First-principles data

With DFT-LDA, we obtain for Co2NiAl6 (P-3m1) (on the lattice of Co2NiSi6) a mean distance to the nearest neighbour of 2.292 Å and a mean distance from the Al site to its first shell of neighbours of 2.411 Å.
Calculations on Th2SbN2 (I4/mmm, tetragonal) ((001) plane strained biaxially by -3%) with DFT (r2SCAN) yield a lowest optical phonon at the zone centre (negative if imaginary) of 70.68 cm⁻¹.
When unstrained Bi (R-3m) is measured, the volume is 35.38 Å³/atom (diffraction). With AM05, we obtain for rhombohedral Bi (R-3m) (+1.5% uniaxial strain along [1-100]) a volume of 34.9 Å³/atom.
Calculations on Al4ZnCdO8 (F-43m, cubic) with MACE-MPA-0+D3(BJ) (machine-learned potential) (remark: without LO-TO splitting) yield a top optical phonon of 809 cm-1.